First-principles data

Task: estimate the DFT-PBEsol result for Mg4CaBaAs4 (P2/m) (ε_biax = -2.4% in the (001) plane) (remark: doubtful).
Answer: static dielectric constant 15.9

Task: estimate the DFT-PBEsol result for an atomically thin sheet of PbPSe3 (cell parameters taken from PbPTe3).
Answer: mean distance to the nearest neighbour 2.396 Å, height between the outermost atoms 3.470 Å and mean distance from the Se site to its first shell of neighbours 2.215 Å

Task: estimate the DFT-r2SCAN result for rock-salt InN (Fm-3m) (+1.5% uniaxial deformation along [001]).
Answer: volume 12.7 Å³ per atom
Measurements on unstrained InN (P63mc) find a volume of 15.39 Å³/atom (diffraction).

Q: What does rSCAN give for IrCoGe (P63/mmc)?
A: The density of states within about 0.2 eV of the Fermi level is 0.646 states/eV per atom.

Task: estimate the HSE06@PBE result for SiGe (Pmma) (+1% (001) biaxial strain, out-of-plane dimension fixed).
Answer: calculated band gap 0.82 eV
In experiments on Si0.5Ge0.5 (alloy, amorphous), the optical gap is 1.43 eV (film, hydrogenated a-Si,Ge:H, about 50 at.% Ge, magnetron sputtered, Tauc plot).

Q: What does DFT-PBE give for Cd7S2Se5 (Immm) (Immm configuration, 29% heteroatomic pairs)?
A: The calculated band gap is 0.00 eV.

Q: What does MACE-MPA-0 (machine-learned potential) give for InSb-I (+2% uniaxial deformation along [110], cell otherwise fixed)?
A: The energy relative to the unstrained cell is 3.009 meV/atom and the uniaxial stress, positive in tension is 1.316 GPa.

Q: What does DFT-PBEsol give for SnHfZn2O6 (P21/c) (ε_biax = -3% in the (010) plane)?
A: The lattice constant a is 5.147 Å, the lattice constant b is 5.482 Å, the lattice constant c is 9.151 Å, the density is 8.130 g/cm³, the mean distance to the nearest neighbour is 2.012 Å and the shortest distance from Sn to its first shell of neighbours is 2.041 Å.

Q: What does SevenNet-0 (machine-learned potential) give for NbTaN (P4/nmm)?
A: The formation energy is -0.74 eV per atom.

Task: estimate the DFT-PBEsol result for In2CdSe4 (P-42m) (+6.75% shear deformation between [110] and [001]).
Answer: lowest optical phonon at the zone centre (negative if imaginary) 48.52 cm⁻¹

Task: estimate the MACE-MPA-0 (machine-learned potential) result for HgCdMg4As4 (Pm).
Answer: volume 22.4 Å³ per atom

Task: estimate the PBE+D3(BJ) result for Mo4S3Se3Te2 (P3m1) (ε_biax = +2.4% in the (0001) plane).
Answer: energy relative to the unstrained cell 14.63 meV/atom and mean in-plane stress, positive in tension 4.939 GPa

Task: estimate the DFT-HSE06 result for CdI2-type HfS2 (ε_biax = -1% in the (0001) plane).
Answer: calculated band gap 1.54 eV
Experiment gives unstrained HfS2 (CdI2-type layered hexagonal, P-3m1) a band gap of 2.01 eV (single crystal, 300 K, optical absorption).

Task: estimate the PET-OMat-S (machine-learned potential) result for alpha-quartz SiO2 (P3121) (ε_biax = -1.5% in the (0001) plane).
Answer: energy relative to the unstrained cell 1.823 meV/atom and mean in-plane stress, positive in tension -1.490 GPa

Task: estimate the rev-vdW-DF2 result for MoWSTe3 (P3m1) (ε_biax = -1% in the (0001) plane).
Answer: energy relative to the unstrained cell 2.770 meV/atom and mean in-plane stress, positive in tension -1.855 GPa

Task: estimate the DFT-PBEsol result for ZnBi2SiO6 (R3).
Answer: volume 11.4 Å³ per atom